{"formula": "NbAu2", "sg": "I4/mmm", "xc": "r²SCAN", "remark": "without LO-TO splitting", "highest-frequency Γ mode without LO–TO splitting [cm⁻¹]": 195}
{"formula": "CsBiSTe", "sg": "R3m", "xc": "PET-OMat-S+D3(BJ) (machine-learned potential)", "volume [Å³/atom]": 34.8}
{"formula": "AlMn3V2", "sg": "Cmmm", "case": "uniaxial strain ε = -0.8% along [100]", "xc": "PBEsol+DMFT", "highest long-lived on-site d-electron moment in the paramagnetic (PM) phase [μB]": 1.071, "maximum instantaneous local moment of a d shell [μB]": 2.263, "quasiparticle mass enhancement": 2.157}
{"formula": "Al3In2P5", "sg": "I-4m2", "case": "under 1 GPa pressure", "xc": "LDA", "lowest Γ-point phonon frequency excluding acoustic modes (imaginary reported as negative) [cm⁻¹]": 57.20}
{"formula": "cinnabar (HgS)", "sg": "P3221", "xc": "HSE", "theoretical smallest valence-to-conduction band gap at the same k-point [eV]": 2.533, "measured": "band gap = 2.1 eV (red HgS)"}
{"formula": "Ca4SbCl5", "sg": "Immm", "xc": "GGA-PBEsol", "hole effective mass mh* harmonically averaged over directions [m₀]": 0.473, "Hill-averaged shear modulus GH [GPa]": 12.58, "VRH Young's modulus [GPa]": 33.41, "Hill-averaged Poisson ratio": 0.328, "longitudinal sound velocity vl (polycrystalline) [km s⁻¹]": 4.182}
{"formula": "SrLaAg2Ge2", "sg": "P-3m1", "xc": "r²SCAN", "density of electronic states g(E) within roughly 0.2 eV on either side of the Fermi level [states/eV per atom]": 0.575, "polarization-averaged intraband plasma energy [eV]": 2.981, "in-plane Drude plasma frequency [eV]": 3.543, "c-axis Drude plasma frequency [eV]": 1.245, "directionally averaged resistivity–mean free path product [10⁻¹⁶ Ω m²]": 25.79, "ρλ figure of merit for basal-plane transport [10⁻¹⁶ Ω m²]": 18.27}
{"formula": "Ca3S2Se", "sg": "P-3m1", "case": "biaxially strained by -3.6% in the (10-10) plane", "xc": "r²SCAN", "c-axis length [Å]": 9.662, "theoretical density [g cm⁻³]": 3.170, "average nearest-neighbor distance ⟨dNN⟩ [Å]": 2.814, "shortest bond length from Se to its first coordination sphere [Å]": 2.876, "longest Se–neighbour distance in the first coordination sphere [Å]": 2.920, "εzz (z normal to the (10-10) plane) [%]": 2.320}
{"formula": "CdZn4Se4Te", "sg": "Imm2", "case": "at 0.5 GPa", "xc": "GGA-PBEsol", "lowest Γ-point phonon frequency excluding acoustic modes (imaginary reported as negative) [cm⁻¹]": 33.97}
{"formula": "ZnNiAuHf", "sg": "F-43m", "xc": "GGA-PBEsol", "bulk modulus K [GPa]": 162}
{"formula": "lithium cyanide", "sg": "Pnma", "xc": "HSE06+BSE", "EB of the lowest-lying direct exciton [eV]": 3.515, "excitation energy of the lowest-lying bright excitonic state [eV]": 3.953, "refractive index at 589 nm including excitonic effects": 1.520}
{"formula": "B2 YZn", "sg": "Pm-3m", "case": "at 1 GPa", "xc": "GGA-PBEsol", "bulk modulus K [GPa]": 70, "measured": "YZn (Pm-3m) at ambient pressure: bulk modulus = 64.2 GPa (single crystal, from single-crystal elastic constants)"}
{"formula": "Al4AsSb3", "sg": "P3m1", "xc": "r²SCAN", "theoretical electronic band gap [eV]": 0.68}
{"formula": "Cu8Ni3Co", "sg": "P-3m1", "xc": "GGA-PBEsol", "volume [Å³/atom]": 11.0}
{"formula": "Sc5C", "sg": "R-3m", "xc": "r²SCAN", "bulk modulus K [GPa]": 67}
{"formula": "Ir5RhSi4", "sg": "C2/m", "xc": "GGA-PBEsol", "density of electronic states g(E) within roughly 0.4 eV on either side of the Fermi level [states/eV per atom]": 0.224, "Hill-averaged shear modulus GH [GPa]": 111.8, "VRH Young's modulus [GPa]": 293.2, "highest zone-center phonon frequency of the computed cell [cm⁻¹]": 465.3, "E_mix (ref. Ir3Si2 and Rh3Si2, both P-3m1) [meV atom⁻¹]": -5.051, "Hill-averaged Poisson ratio": 0.312}
{"formula": "GeSi3", "sg": "P3m1", "case": "at 4 GPa", "xc": "GGA-PBEsol", "remark": "doubtful: two programs disagree under PBEsol", "Tr(κL)/3 at 300 K [W/(m·K)]": 61.44, "κL along the c axis at 300 K [W/(m·K)]": 45.57, "κl,avg (300 K, no isotope scattering) [W/(m·K)]": 68.68, "measured": "Si0.75Ge0.25 (alloy, amorphous): thermal conductivity = 0.76 W/(m K) (298 K, sputtered film, out-of-plane)"}
{"formula": "HfNb3C2N2", "sg": "Pmmm", "xc": "GGA-PBEsol", "bulk modulus K [GPa]": 299}
{"formula": "rubidium dibromoiodide", "sg": "R-3m", "xc": "PET-OMAD-S+D3(BJ) (machine-learned potential)", "Hill-averaged shear modulus GH [GPa]": 4.96, "VRH Young's modulus [GPa]": 13.44, "C11 [GPa]": 24.73, "C12 [GPa]": 13.09, "C13 [GPa]": 7.34, "C33 [GPa]": 35.68}
{"formula": "AlB2-type tantalum diboride", "sg": "P6/mmm", "xc": "rev-vdW-DF2", "density of electronic states g(E) within roughly 0.2 eV on either side of the Fermi level [states/eV per atom]": 0.357, "mean Fermi speed [10⁵ m/s]": 8.478}
{"formula": "ScLaF6", "sg": "Fm-3m", "xc": "DD-r2SCANH", "theoretical electronic band gap [eV]": 12.75}
{"formula": "HgLi2SiS3Te", "sg": "Cm", "xc": "r²SCAN", "theoretical smallest valence-to-conduction band gap at the same k-point [eV]": 1.636}
{"formula": "dicobalt silicide", "sg": "P-62m", "xc": "r²SCAN", "remark": "without LO-TO splitting", "highest-frequency Γ mode without LO–TO splitting [cm⁻¹]": 525}
{"formula": "InGa3AsBi3", "sg": "Amm2", "xc": "GAM", "remark": "without LO-TO splitting", "highest-frequency Γ mode without LO–TO splitting [cm⁻¹]": 183}
{"formula": "SnThLi2Se4", "sg": "P2/m", "xc": "optB88-vdW", "volume [Å³/atom]": 25.0}
{"formula": "gallium niobate", "sg": "C2/m", "xc": "r²SCAN", "formation energy [eV atom⁻¹]": -2.61}
{"formula": "In2Hf2N", "sg": "R-3m", "xc": "GGA-PBEsol", "C33 [GPa]": 228.1, "C44 [GPa]": 47.88, "polarization-averaged intraband plasma energy [eV]": 4.438, "in-plane Drude plasma frequency [eV]": 4.791, "c-axis Drude plasma frequency [eV]": 3.630, "directionally averaged resistivity–mean free path product [10⁻¹⁶ Ω m²]": 16.65}
{"formula": "Hg6MgSe6Te", "sg": "R3m", "xc": "PET-OMat-S+D3(BJ) (machine-learned potential)", "C44 [GPa]": 10.85, "Hill-averaged Poisson ratio": 0.374, "longitudinal sound velocity vl (polycrystalline) [km s⁻¹]": 2.938, "aggregate shear-wave velocity VS [km s⁻¹]": 1.318, "θD from elastic constants [K]": 142.6}
{"formula": "GaAgPt2", "sg": "P4/mmm", "xc": "WC", "density of electronic states g(E) within roughly 0.2 eV on either side of the Fermi level [states/eV per atom]": 0.232, "mean Fermi speed [10⁵ m/s]": 10.48}
{"formula": "gamma′-Co3Ta", "xc": "LDA", "lowest Γ-point phonon frequency excluding acoustic modes (imaginary reported as negative) [cm⁻¹]": 174.1}
{"formula": "SnCuNi2", "sg": "I4/mmm", "xc": "r²SCAN", "remark": "doubtful: two programs disagree under PBEsol", "ρλ figure of merit for basal-plane transport [10⁻¹⁶ Ω m²]": 7.985}
{"formula": "Sn2Ge3S2Se3", "sg": "R3m", "case": "at 1 GPa", "xc": "r²SCAN", "remark": "doubtful: the gap is so narrow that the bands may be crossed or inverted", "theoretical smallest valence-to-conduction band gap at the same k-point [eV]": 0.348}